Se₁₂Te₁₇ (P1)
functional: DD-RSH-CAM with spin-orbit coupling
computed excess of the least direct gap over the band gap by DD-RSH-CAM: 0.05 eV

CsCu₂Sb (P4/nmm)
functional: vdW-DF3-opt2
density: 5.38 g/cm³
energy above competing phases: 115 meV/atom
states at Fermi level: 0.01 per eV per atom

Sr8O7(O2) (R-3m)
functional: DFT (r2SCAN)
magnetic moment: 0.00 μB/atom

LiVF6 (P-31c)
functional: r2SCAN+U+rVV10
shear modulus: 8 GPa
Young's modulus: 21 GPa

ZnBeO2 (Pna21)
functional: DFT (r2SCAN)
volume: 9.0 Å³/atom

As₂Cu₃Sc (P3̄m1)
functional: DFT (r2SCAN)
shear modulus: 31 GPa
Young's modulus: 85 GPa

Bi₂C₂Ti₃ (R3̄m)
functional: r2SCAN+D4
volume: 16.9 Å³/atom

Ta2Al4C5 (R-3m)
functional: DFT (r2SCAN)
shear modulus: 153 GPa
Young's modulus: 374 GPa

Rh₅Y (P6/mmm)
functional: DFT (r2SCAN)
density: 10.04 g/cm³
energy above competing phases: 79 meV/atom
cohesive energy: 5.52 eV/atom
states at Fermi level: 1.17 per eV per atom

Ba₄O₁₉Sb₆ (I23)
functional: DFT (r2SCAN)
remark: with most of the surface rearranged
mean surface energy of the equilibrium shape: 1.25 J/m²
flatness of the equilibrium shape: 1
elongation of the equilibrium shape: 1
sphericity of the equilibrium shape: 0.97
formation energy of a 5 nm particle: -2.003 eV per atom

BaLa12Sn2MoO24 (P-1)
functional: hybrid DFT (HSE06)
computed band gap: 1.48 eV

N₂NiTi (I4̄2d)
functional: DFT (r2SCAN)
bulk modulus: 192 GPa

GaSnSbO6 (Pnc2)
functional: hybrid DFT (HSE06)
computed least direct gap: 3.32 eV

O₄Sc₂Zr (Cmcm), (110) slab
functional: DFT (r2SCAN)
work function: 3.66 eV

Ag₃Li₅O₁₂Sn₄ (C2/m), palladium atom occupying a silver lattice site
functional: the study of a defect (r2SCAN+rVV10, against HSE06's band edges)
defect's formation energy in mid-gap, under the growth that favours it: 1.19 eV

Ca₇O₃₂RaW₈ (P1)
functional: r2SCANh
volume: 13.5 Å³/atom

Br₄Cd₃I₄Sn₂Te (P3̄m1)
functional: r2SCAN+rVV10
computed least direct gap: 0.71 eV

GeHgIn₂N₄ (I4̄2m)
functional: DFT (r2SCAN)
volume: 14.5 Å³/atom

Ag₂O₇Pd₂ (Fd3̄m)
functional: DFT (r2SCAN)
largest atomic moment: 0.15 μB
magnetisation: 0.11 T
size of the spin polarisation at Fermi level: 36 %
lead of parallel spins over the best other order: 4 meV per magnetic atom

AsCuSi₂TeZr₂ (P4/nmm)
functional: r2SCAN+rVV10
computed band gap: 0.00 eV

Mg₃Se₂Te (P3̄m1)
functional: DFT (r2SCAN)
electronic permittivity by r2SCAN: 6.42

BaCd₂O₃ (Immm), (103) slab
functional: DFT (r2SCAN)
surface energy: 0.76 J/m2

ZrGeTe (P4/nmm)
functional: r2SCAN+rVV10
volume: 21.8 Å³/atom
measured: volume = 21.42 Å³/atom (diffraction)

Ba2IrO4 (I4/mmm), neutral O vacancy, O-rich
functional: DFT (r2SCAN)
formation energy: 3.22 eV

H₆MgS₁₄Sc₈Se₂ (C2)
functional: DFT (r2SCAN)
energy above competing phases: 50 meV/atom

AuCuTe₃ (P3m1)
functional: r2SCAN+rVV10
formation energy: 0.03 eV/atom

MnO₆PdTe (P3̄1c)
functional: hybrid DFT (HSE06)
largest atomic moment: 4.32 μB
magnetisation: 0.00 T
lead of parallel spins over the best other order: -6 meV per magnetic atom

C₃NTa₄ (I4/mmm), hydrogen interstitial
functional: DFT (r2SCAN)
binding energy of one added H atom: -2.28 eV
volume that one added H atom takes up: 3.8 Å³
change of the cell's net moment with one H atom added: 0.00 μB

GaAlSb2 (P-4m2)
functional: r2SCAN+rVV10
volume: 28.8 Å³/atom

CoSn₂ (I4/mcm), (112) slab
functional: DFT (r2SCAN)
work function: 4.44 eV

AgBeAlSe3 (P21)
functional: r2SCAN+rVV10
formation energy: -0.76 eV/atom

AlO₃Ti (P1̄), (011) slab
functional: DFT (r2SCAN)
surface energy: 1.49 J/m2